Crystal & Space group & Case & Theory & Remark & Result & measured \\
\hline
GaAlO3 & Cm & -2% biaxial strain in the (001) plane & SevenNet-0+D3(BJ) (machine-learned potential) & - & strain energy per atom 8.096 meV per atom; average in-plane normal stress (+ tensile, − compressive) -6.400 GPa & - \\
MgPbSSe & R3m, rhombohedral & -1.6% biaxial strain in the (11-20) plane & DFT-PBE & without LO-TO splitting & ω$_{max}$(Γ) 234 cm⁻¹ & - \\
HfV$_2$TiO$_8$ & Cmm2, orthorhombic & - & PET-OMat-S (machine-learned potential) & without LO-TO splitting & ω$_{max}$(Γ) 767 cm⁻¹ & - \\
CdHgCl$_2$Br$_2$ & P2$_1$/m, monoclinic & -1.6% uniaxial strain along [010] & PBE+D3(BJ) & - & a-axis lattice constant 6.889 Å; cell parameter along the b axis 3.907 Å; lattice constant c 12.46 Å; D$_{calc}$ 5.455 g/cm3; average nearest-neighbour interatomic distance 2.718 Å; shortest Cd nearest-neighbour distance 2.657 Å & - \\
Mn3GaN & Pm-3m & - & DFT-PBE & - & DOS within ~0.2 eV of E$_F$ 0.729 states/eV per atom; DOS spin polarization near E$_F$ -29.98 %; highest spin magnetic moment among all atomic sites 1.048 Bohr magnetons & ordered moment 2.34 μB (cubic, for Mn, 4.2 K) \\
InAlAsSb & R3m & - & DFT (LDA) & - & enthalpy of formation -0.23 eV atom⁻¹ & - \\
TaVN$_2$ & P4/mmm, tetragonal & - & DFT-PBEsol & - & average volume per atom 9.6 Å^3/atom & - \\
CoPd$_3$B$_2$ & Fmm2, orthorhombic & - & DFT-PBE & - & average volume per atom 11.2 Å^3/atom & - \\
ordered W$_{0.5}$Mo$_{0.5}$S$_2$ & - & 2D sheet, +1.5% biaxial strain in its plane & DFT-HSE06 & - & calculated E$_g$^dir 2.212 eV & - \\
alpha-cristobalite SiO2 & P41212 & +1% uniaxial strain along [110] & non-SCC DFTB (tight binding) & - & strain energy per atom 0.261 meV per atom; longitudinal stress in uniaxial tension (+) or compression (−) 0.629 GPa & - \\
ZrSi$_2$Ge$_3$ & I-4m2, tetragonal & - & SevenNet-l3i5 (machine-learned potential) & - & enthalpy of formation 0.15 eV atom⁻¹ & - \\
ordered In$_{0.75}$Ga$_{0.25}$P & Cm, monoclinic & -1.5% biaxial strain in the (001) plane & DFT-PBE & - & average volume per atom 24.5 Å^3/atom & - \\
InGaSSe & P-6m2 & -1% uniaxial strain along [1-100] & PBE+D3(BJ) & - & average volume per atom 25.1 Å^3/atom & - \\
wurtzite GaAs & - & - & DFT (LDA) & - & average volume per atom 22.3 Å^3/atom & GaAs (F-43m): volume 22.59 Å³/atom (diffraction) \\
WC-type NbN & P-6m2, hexagonal & - & DFT (LDA) & doubtful: it includes the strain energy of another functional's geometry & relative energy E$_{rel}$ vs. the P63/mmc (form 1) polymorph -182.0 meV per atom & - \\
Ni$_3$Si & Pm-3m, cubic & at 2.5 GPa & DFT-r2SCAN & doubtful & DOS within ~0.2 eV of E$_F$ 0.454 states/eV per atom & - \\
ZrSn$_3$Se$_8$ & P-3m1, trigonal & +3% uniaxial strain along [1-100], other dimensions held & DFT-PBE & - & calculated energy band gap 0.00 eV & - \\
ZrTaN$_2$ & P-6m2, hexagonal & - & PET-MAD-S 1.6 (machine-learned potential) & - & enthalpy of formation -1.64 eV atom⁻¹ & - \\
ScB3O6 & C2 & - & DFT-PBE & - & enthalpy of formation -2.69 eV atom⁻¹ & - \\
Zn$_4$Se$_2$STe & Pm, monoclinic & - & DFT-PBEsol & - & shortest S nearest-neighbour distance 2.326 Å; d$_{max}$ from S to its first coordination shell 2.386 Å & - \\
MgSn$_3$ & P6$_3$/mmc, hexagonal & - & DFT-PBEsol & - & average volume per atom 24.9 Å^3/atom & - \\
HfZr$_2$Nb$_2$N$_5$ & R3m, rhombohedral & - & DFT-PBE & - & average volume per atom 11.5 Å^3/atom & - \\
TiVC & P3m1, trigonal & - & MACE-MPA-0 (machine-learned potential) & - & softest optical mode frequency at q = 0 (negative if unstable) 210.6 cm⁻¹ & - \\
CuInSn$_2$P$_4$ & I-4, tetragonal & -1.2% uniaxial strain along [001] & DFT-PBEsol & - & calculated energy band gap 0.16 eV & - \\
6H-SiC & P6$_3$mc, hexagonal & -1% biaxial strain in the (0001) plane & GFN1-xTB (tight binding) & - & hole eff. mass (directional harmonic avg.) 1.020 m0; strain energy per atom 3.534 meV per atom; average in-plane normal stress (+ tensile, − compressive) -5.091 GPa & unstrained SiC (6H, P63mc): hole mass 1 m_e \\
MnSe & Pmc2$_1$, orthorhombic & -1% uniaxial strain along [100] & PET-OMat-S+D3(BJ) (machine-learned potential) & - & average volume per atom 24.9 Å^3/atom & unstrained MnSe (P63mc): volume 24.70 Å³/atom (diffraction) \\
Na$_2$HCl & R-3m, rhombohedral & - & PBEsol+D3(BJ) & - & average volume per atom 17.3 Å^3/atom & - \\
Sr2HfZrO6 & P4/mbm & - & DFT-PBE & - & average electron effective mass 0.68 m0 & - \\
TiN & P63/mmc & +1% uniaxial strain along [11-20] & GFN1-xTB (tight binding) & - & average volume per atom 9.9 Å^3/atom & unstrained TiN (Fm-3m): volume 9.49 Å³/atom (diffraction) \\
cubic perovskite CaSnO$_3$ & - & - & DFT (LDA) & - & a-axis lattice constant 3.983 Å; D$_{calc}$ 5.435 g/cm3; average nearest-neighbour interatomic distance 2.156 Å; min. NN distance for Sn 1.991 Å & a = 3.8 Å (diffraction); CaSnO3 (perovskite type, Pnma): density 5.572 g/cm³ (X-ray cell volume) \\
ordered Ge$_{0.5}$Si$_{0.5}$P & P3m1, trigonal & - & DFT (LDA) & - & calculated E$_g$^dir 1.026 eV & - \\
AgI & F-43m & started as zinc blende & PBE+D3(BJ) & - & average volume per atom 34.3 Å^3/atom & volume 34.31 Å³/atom (diffraction) \\